rhombohedral O6PbSr2Ti [R-3] / DFT-PBEsol / relative permittivity ε_r (electronic contribution, averaged over directions) 5.867 / directionally averaged long-wavelength refractive index 2.422 / n_e − n_o -0.035
monoclinic Br4Cl2RhTl2 [C2/m] / DFT-PBEsol / formation energy per atom -0.7 eV per atom
triclinic C26H26S2 [P-1], at p = 4 GPa / rVV10 / wavenumber of the lowest-lying optical phonon at the Brillouin zone centre (negative if imaginary) 81.65 cm^-1
beta-Ga2Se3 [Cc], +1% uniaxial strain along [001] / DFT-PBEsol / atomic volume 25 Å^3/atom [expt.: unstrained Ga2Se3 (Cc): volume 24.56 Å³/atom (diffraction)]
CdAl2C [P63/mmc] / DFT-PBEsol / calculated electronic band gap 0.0 eV
rhombohedral B2Ba2MgO6 [R-3m] / WC / atomic volume 12 Å^3/atom [expt.: volume 12.38 Å³/atom (diffraction)]
Au4InSb3 [Cmmm], -0.75% biaxial strain in the (010) plane / MACE-MPA-0 (machine-learned potential) / atomic volume 24 Å^3/atom
Cr4AgHgSe8 [F-43m], spins up-up-down-down / DFT-r2SCAN / maximum site-projected spin moment 2.843 μ_B / energy relative to the ferromagnetically initialized state 77.31 meV per Cr atom
tetragonal Au5Ta [P4/mmm], -1.5% [100] uniaxial strain / PET-OMat-S (machine-learned potential) / energy relative to the unstrained structure 1.019 meV/atom / longitudinal stress in uniaxial tension (+) or compression (−) -1.307 GPa
tetragonal HgNaPS4 [I-4] / DFT-HSE06 / calculated electronic band gap 3.3 eV
NbTe [P63/mmc], -1% biaxial strain in the (11-20) plane / DFT-PBEsol / density of states within about 0.2 eV of the Fermi energy 0.469 states/eV per atom / Fermi-surface average of v_F 4.124 10⁵ m/s / energy relative to the unstrained structure 3.135 meV/atom / average in-plane stress (tensile positive) -2.063 GPa
trigonal S8TaTiZr2 [P-3m1] / PET-OMat-S (machine-learned potential) (remark: doubtful: it includes the strain energy of another functional's geometry) / formation energy per atom -1.3 eV per atom
rhombohedral Ga2S2Se [R-3m] / DFT (LDA) / calculated electronic band gap 0.0 eV
tetragonal CoNi6Sn [P4/mmm] / MACE-MPA-0 (machine-learned potential) (remark: without LO-TO splitting) / ω_max(Γ) 253 cm^-1
monoclinic BiIrO4 [C2/c] / MS2 / density of states within about 0.4 eV of the Fermi energy 0.553 states/eV per atom
Rb2TaSBr5 [I4mm], on the lattice of Cs2TaSBr5 / EV93 (remark: doubtful) / hole conductivity effective mass (directional harmonic mean) 1.902 m0